DFT results

Formula  Space group  Case  experimental value  Functional  Remark  Result
rhombohedral CdSe (cadmium(II) selenide)  R-3m  -  CdSe (P63mc): volume = 28.05 Å³/atom (diffraction)  r2SCAN+rVV10  -  volume per atom 29.8 Å^3/atom
NaLi3Sr2S4  Cm  -  -  PBEsol  -  transverse sound velocity v_t of the polycrystalline aggregate 3.154 km s⁻¹; Debye temperature from elastic constants 377.2 K
rhombohedral MgCdSSe  R3m  under biaxial strain of -1.5% in the (0001) plane  -  PBEsol  doubtful  static dielectric constant 8.5
monoclinic KHClI  Pm  -  -  PET-OMat-S (machine-learned potential)  -  shear modulus (VRH average) 3.13 GPa; Young's modulus (Voigt–Reuss–Hill average) 8.07 GPa; ν_H 0.290; v_L (polycrystal) 2.214 km s⁻¹; transverse sound velocity v_t of the polycrystalline aggregate 1.204 km s⁻¹; Debye temperature from elastic constants 118.0 K